Computed values

| compound | space group | system | method | remark | result | experiment |
|---|---|---|---|---|---|---|
| HfOS | P213 | +1.5% biaxial strain in the (001) plane | GGA-PBEsol | - | me* 0.88 m0 | - |
| RuCo2Al | Fm-3m | - | MACE-MPA-0 (machine-learned potential) | without LO-TO splitting | ω_max(Γ) 280 cm⁻¹ | - |
| Pt | Fm-3m | - | EAM (force field) | - | polycrystalline longitudinal sound velocity 4.111 km s⁻¹; isotropic aggregate VS 1.699 km s⁻¹; Debye temperature from elastic constants 231.8 K | longitudinal speed of sound 4.08 km/s (ultrasonic), transverse speed of sound 1.67 km/s (298 K), Debye temperature 240 K (compiled low-temperature limit) |
| Ga3Al3P5As | Pmm2 | - | GGA-PBE | - | reciprocal of the direction-averaged inverse hole effective mass 0.272 m0 | - |
| Fe2SSe | P4/nmm | +3% biaxial strain in the (001) plane | rev-vdW-DF2 | doubtful | a-axis length 3.708 Å; unit-cell parameter c 10.11 Å; crystallographic density Dx 5.320 g/cm3; mean distance to the closest neighbouring atom 2.245 Å; shortest center-to-vertex distance in the S coordination polyhedron 2.187 Å; maximum distance from S to its first-shell neighbors 2.187 Å | - |
| AlSb | F-43m | -0.8% uniaxial strain along [110] | PBE+D3(BJ) | - | softest optical mode frequency at q = 0 (negative if unstable) 317.8 cm⁻¹ | - |
| RuSi2 | Fm-3m | - | SevenNet-l3i5 (machine-learned potential) | - | volume per atom 15.3 Å^3/atom | - |
| GeSi3C3Sn | Pm | -0.8% biaxial strain in the (010) plane | PBE+D3(BJ) | - | electronic density of states near the Fermi level (within about 0.2 eV) 0.081 states/eV per atom | - |